Computed values

AsLa4Te3 (Cmmm, no. 65) was studied in PET-OMAD-S (machine-learned potential), where its average volume per atom equals 31.7 Å³/atom.

PdSn2 (Pnnm, no. 58) was studied in optB88-vdW, where its average volume per atom equals 23.3 Å³/atom. In the lab, PdSn2 (I41/acd) shows a volume of 21.37 Å³/atom (diffraction).

Within PBEsol, As2B2InSb (Imm2, no. 44) is found to have a ΔE_f of 0.21 eV per atom.

Within r2SCAN+rVV10, Pt2S2Te4Zr (P3m1, no. 156) (remark: without LO-TO splitting) is found to have a maximum zone-center phonon frequency (no LO-TO splitting) of 300 cm^-1.

chalcostibite CuSbS2 (Pnma) was studied in vdW-DF2 (remark: doubtful: it includes the strain energy of another functional's geometry), where its ΔE_f equals -0.32 eV per atom. Measurements on CuSbS2 (Pnma) find a formation enthalpy of -126.9 kJ/mol (powder, 298 K, EMF with a Cu+ solid electrolyte).

Within optB86b-vdW, MgPt2SrZr (I-4m2, no. 119) is found to have a near-Fermi-level density of states (DOS, window half-width ≈ 0.2 eV) of 0.780 states/eV per atom.

Within LDA, S3Se3Sn2Zr (P3m1, no. 156) (remark: doubtful: it includes the strain energy of another functional's geometry) is found to have a ΔE_f of -0.78 eV per atom.

CHf2N3Zr2 (P4/mmm, no. 123) was studied in HSE06, where its near-Fermi-level density of states (DOS, window half-width ≈ 0.2 eV) equals 0.224 states/eV per atom.

Within HSE06, Br4InNaTl2 (P2/m, no. 10) is found to have a calculated E_g (direct) of 2.149 eV.

Al3Ga2InP6 (P-4m2, no. 115) was studied in PBEsol, where its ΔE_f equals -0.44 eV per atom.

Within PBEsol+D3, cubic CdCl3Cs (+3% biaxial strain in the (001) plane) is found to have an E_strain of 9.906 meV per atom and a mean in-plane stress (negative in compression) of 1.970 GPa.

Within mBEEF, ordered V2Ir3Al0.5In0.5 (I4/mmm, no. 139) is found to have a ΔE_f of -0.56 eV per atom.